DFT results

ordered Hf0.5Ti0.5VO4 [Imm2], neutral vacancy on the O sublattice (site 2 of 4), supercell size: 36 atoms by DFT-PBEsol -> density of states within about 0.4 eV of the Fermi level 0.357 states/eV per atom, spin polarisation near the Fermi level 93.21 %, net spin moment of the cell 8 μB, largest spin moment on one atom 1.117 μB
Ti4P5 [I4/m] by DFT (LDA) -> reflectance at 589 nm 52.13 %, refractive index at 589 nm 3.626, extinction coefficient at 589 nm 2.984, refractive index at 193 nm 1.528, extinction coefficient at 193 nm 2.078
MgTi4SnC2 [P-6m2], Pb substituting for Sn, 1 in 4 by DFT (r2SCAN) -> density of states within about 0.4 eV of the Fermi level 0.531 states/eV per atom
Cu2HgSiSe4 [Pmn21] by DFT (r2SCAN) -> lattice constant a 8.034 Å, lattice constant b 6.810 Å, lattice constant c 6.588 Å
Rh-Pd compound RhPd [P3m1], (11-20)-oriented surface, thickness t = 5.4 Å by DFT (r2SCAN) -> mean distance to the nearest neighbour 2.589 Å, distance between the film's outermost nuclei 4.110 Å, shortest distance between two atoms 2.526 Å
CdHg2S2Se [C2], neutral interstitial Hg, supercell size: 24 atoms by HSE06+D3(BJ) -> computed widest gap near the Fermi level 0.975 eV, computed gap between filled and empty levels 0.975 eV
Cu4TlS3 (copper thallium sulfide) [P4/mmm], neutral interstitial Cu, supercell size: 32 atoms by DFT (r2SCAN) (remark: doubtful: the result may have an error that comes from the set-up or the analysis) -> largest shift of a host atom 1.655 Å
Y-Cu-Ga compound Y3Cu8Ga [Cm], Zn atom occupying a Cu lattice site (site 2 of 4), substitution level 1/24 by DFT (r2SCAN) -> density of states within about 0.4 eV of the Fermi level 0.497 states/eV per atom
Ge3Si7C2 [Cm], B substituting for C (next to 2 Ge and 2 Si), 1 in 6 by r²SCAN+SOC -> density of states within about 0.4 eV of the Fermi level 0.083 states/eV per atom
Zr2Ta2WC5 [C2/m], neutral H interstitial, 30-atom cell by DFT (r2SCAN) -> density of states within about 0.4 eV of the Fermi level 0.250 states/eV per atom
LaTaN2O [Fmm2] by HSEsol -> computed widest gap near the Fermi level 1.771 eV, computed gap between filled and empty levels 1.771 eV; vs lab value: LaTaN2O (monoclinic perovskite, C2/m): band gap = 1.95 eV (powder, UV-vis diffuse reflectance)
Mg-Pd-Cu compound MgPd3Cu2 [P-3m1], (10-10)-oriented surface, thickness t = 3.7 Å by DFT-PBEsol (remark: doubtful) -> density of states within about 0.2 eV of the Fermi level 0.413 states/eV per atom
Ca2La3Ir2 [C2/m], (110) surface, 3.7 Å film by DFT-PBEsol -> surface energy 0.9 J/m2
Sn2SO3 [R-3m] by mTASK -> mean electron mass 0.38 m_e
TbAl2Ge2 [P-3m1], (11-20) surface, 8.4 Å film by CHGNet 0.3.0 (machine-learned potential) -> surface energy 0.6 J/m2
V3Si5Ge [C2] by PET-OMat-S (machine-learned potential) -> transverse speed of sound in a polycrystal 4.982 km/s, elastic Debye temperature 694.1 K
Fr2TlRhF6 (francium thallium rhodium fluoride) [Fm-3m], (110)-oriented surface, thickness t = 9.8 Å by DFT (r2SCAN) -> electron affinity 3.4 eV
Sc3In2Se6 [C2/m] by DFT (r2SCAN) -> volume 26 Å³/atom
orthorhombic strontium zirconate [Pnma], Mo atom occupying a Zr lattice site, 25% Mo doping by PBEsol+U (remark: doubtful) -> computed widest gap near the Fermi level 1.034 eV
W-Pt-Zn compound WPt5Zn4 [P4/mmm], (101)-oriented surface, thickness t = 8.3 Å by hybrid DFT (HSE06) -> density of states within about 0.2 eV of the Fermi level 0.314 states/eV per atom
V-Ir-Au compound V6IrAu [Pm-3], neutral Au-on-vanadium antisite, supercell size: 32 atoms by rev-vdW-DF2 -> density of states within about 0.4 eV of the Fermi level 1.052 states/eV per atom
Ba-Sr compound Ba5Sr2 [R-3m], (11-20)-oriented surface, thickness t = 10.2 Å by BEEF-vdW -> work function 2.6 eV
HfNb2WN4 (hafnium niobium tungsten nitride) [P-6m2], neutral interstitial N, 32-atom supercell, elemental reference states by SOGGA11 -> defect formation energy 3.2 eV
L10 AuCu, Mo atom occupying an Au lattice site, substitution level 1/16 by HSE12 -> density of states within about 0.4 eV of the Fermi level 0.234 states/eV per atom
SrRuPF [P4/nmm], (100)-oriented surface, thickness t = 4.0 Å by vdW-DF3-opt1 -> electron affinity 4.1 eV
Cd5B3O9F [Cm] by DFT (r2SCAN) -> computed widest gap near the Fermi level 2.284 eV, computed gap between filled and empty levels 2.284 eV
Sb2STe2 [Pm], nanosheet, thickness of 2 layers by rVV10 (remark: doubtful) -> electron affinity 5.1 eV
BiSb3Te6 [Pm], nanosheet, 1-layer-thick film by PBE0@PBE -> computed smallest direct gap 1.826 eV; vs lab value: bulk BiSb3Te6 (alloy, R-3m): band gap = 0.17 eV (FTIR absorption edge)
ordered Ta0.5Nb0.5C [I41/amd], (101)-oriented surface, thickness t = 8.0 Å by DFT-PBEsol -> density of states within about 0.2 eV of the Fermi level 0.373 states/eV per atom
Hf-Pt-Ni-In compound HfPtNiIn [F-43m], (110)-oriented surface, thickness t = 9.0 Å by HISS+SOC -> density of states within about 0.2 eV of the Fermi level 0.419 states/eV per atom
TaW2MoAs6 [Cm], neutral Ta-on-W antisite (6-fold site), 30-atom cell by r²SCAN+rVV10 -> density of states within about 0.4 eV of the Fermi level 0.395 states/eV per atom
La2FeSnO6 (lanthanum iron tin oxide) [R-3] by HSEsol (remark: not the ground state) -> computed band gap 2.7 eV